Computed values

With SevenNet-0 (machine-learned potential), we obtain for Cd2 Mg3 S3 Se3 Zn1 in P31m, #157 a mean atomic volume of 25.4 Å³ per atom.
Calculations on zinc-blende GaN in F-43m with PBEsol yield a lattice parameter a of 4.499 angstrom, a mass per unit volume of 6.107 g/cm3, an average nearest-neighbor distance ⟨d_NN⟩ of 1.948 angstrom and a mean nearest-neighbour (NN) distance of gallium for a coordination number of 4 of 1.948 angstrom. When it is measured, a = 4.52 Å (cubic, 300 K) and the density is 6.095 g/cm³ (zincblende).
With LDA+SOC, we obtain for BaSr₂Pt₃Sb₃ (barium strontium platinum antimonide) in R32, #155 a density of states within about 0.4 eV of the Fermi energy of 0.537 states/eV per atom.
With r2SCAN, we obtain for Al incorporated on the Si sublattice (Al_Si) in ThCo₂Si₂ (thorium cobalt silicide) in I4/mmm, #139 (substituted fraction x = 1/10) (remark: doubtful: the average over energy may be far from the value at the Fermi level itself, and can even change the other way) a spin polarisation near the Fermi level of 24.08 %.
Calculations on the (110) surface of Cd3SeS2 in Cmc21 (6.3 Å film) with LDA (remark: doubtful: it includes the strain energy of another functional's geometry) yield a specific surface energy of 0.47 J m-2.
With SCAN, we obtain for neutral antisite Ge on the Sn sublattice (Ge_Sn) (site 2 of 3) in Ge1 Si8 Sn3 in Cm, #8 (relative to the pure elements, supercell of 36 atoms) (remark: doubtful: it includes the strain energy of another functional's geometry) an E_f of -0.47 eV.
Calculations on a (110) slab of chalcopyrite copper indium selenide (6.1 Å slab) with HSE06 yield a calculated direct gap E_g,dir of 1.958 eV. In the lab, bulk CuInSe2 (tetragonal, I-42d) shows a band gap of 1.01 eV (direct).
With PBE, we obtain for a neutral B vacancy (V_B) in Mo₃B₂ (molybdenum boride) in P4/mbm, #127 (30-atom simulation cell) a largest displacement of a host atom of 0.047 angstrom.
With SCAN, we obtain for a (10-10) slab of Sc₂InN₃ (scandium indium nitride) in P-3m1, #164 (8.4 Å slab) (remark: doubtful: it includes the strain energy of another functional's geometry) a specific surface energy of 3.05 J m-2.
Calculations on a neutral Li vacancy (V_Li) in lithium gallium disulfide in R3m, #160 (relative to the pure elements, supercell of 28 atoms) with PBE yield an E_f of 3.28 eV.
With PBEsol, we obtain for a (10-10) slab of hexagonal zinc telluride in P6₃mc, #186 (7.4 Å slab) a conduction band minimum below the vacuum level of 3.45 eV. Experimentally, ZnTe (F-43m) has an electron affinity of 3.53 eV.
With PBEsol, we obtain for ordered Cs₀.₅Rb₀.₅AsO₂ in Pmc2₁, #26 a hole effective mass (harmonic mean over directions) of 3.433 m₀ and an energy of mixing ΔE_mix (reference states: RbAsO₂ and CsAsO₂, both in space group Pbcm) of 5.006 meV atom⁻¹.